Simulation summary

When hexagonal FeCoSn2 in #191 (+3.6% (0001) biaxial strain) is calculated with PBE, the calculated energy band gap is 0.00 eV.
When BC8 germanium is calculated with SevenNet-0 (machine-learned potential), the lowest Γ-point phonon frequency excluding acoustic modes (imaginary reported as negative) is 55.28 cm^-1.
We ran non-SCC DFTB (tight binding) on hexagonal silicon dioxide (SiO2) in #180 and found that its energy difference ΔE with respect to the P212121 phase is 1.73 meV per atom.
Measurements on unstrained ZnS (10-layer polytype, P63mc) find a volume of 19.76 Å³/atom (diffraction). We ran PBEsol on 10H-zinc sulphide (-1% axial strain in the [1-100] direction) and found that its cell volume per atom is 19.1 Å³/atom.
We ran LDA on trigonal In3GaSe2S2 in #156 and found that its electron effective mass m* is 0.08 m_0.
We ran SevenNet-0 (machine-learned potential) on a sheet of GeBiInTe4 (+2.4% uniaxial strain along the shortest lattice vector) and found that its total energy per atom referenced to zero strain is 0.841 meV per atom and its uniaxial membrane stress (negative in compression) is 0.776 N/m.
When trigonal Cd4SSe2Te in #156 (under biaxial strain of +1% in the (0001) plane, other dimensions fixed) is calculated with PBE, the total energy per atom referenced to zero strain is 1.572 meV per atom and the mean in-plane stress σ∥ (positive = tensile) is 0.955 GPa.
When WGe in P213 is calculated with PBE, the cell volume per atom is 15.7 Å³/atom.
When D022 niobium trialuminide is calculated with PBEsol, the lowest Γ-point phonon frequency excluding acoustic modes (imaginary reported as negative) is 174.4 cm^-1.
In experiments on Mg0.4Zn0.6O (alloy, wurtzite, P63mc), the optical gap is 4.35 eV (film, 298 K, approximate, excitonic absorption edge, barrier layers, optical transmittance). We ran PBEsol on orthorhombic ordered Mg0.4Zn0.6O in #44 (+1.5% (010) biaxial strain) and found that its calculated energy band gap is 1.33 eV.
When orthorhombic V2TaNbO8 in #44 (ferromagnetic (001) sheets with alternating magnetization) is calculated with PBEsol, the maximum spin magnetic moment on a single atom is 1.493 μB and the total energy referenced to the ferromagnetically initialised calculation is 122.3 meV per V atom.
When monoclinic Ga3P2N in #9 (-1.6% axial strain in the [010] direction) is calculated with PBE, the unit-cell edge length a is 6.373 angstrom, the cell length b is 10.84 angstrom, the lattice parameter c is 6.327 angstrom, the D_calc is 4.589 g/cm3, the ⟨dNN⟩ is 2.117 angstrom and the shortest P–neighbor distance in the first coordination shell is 2.339 angstrom.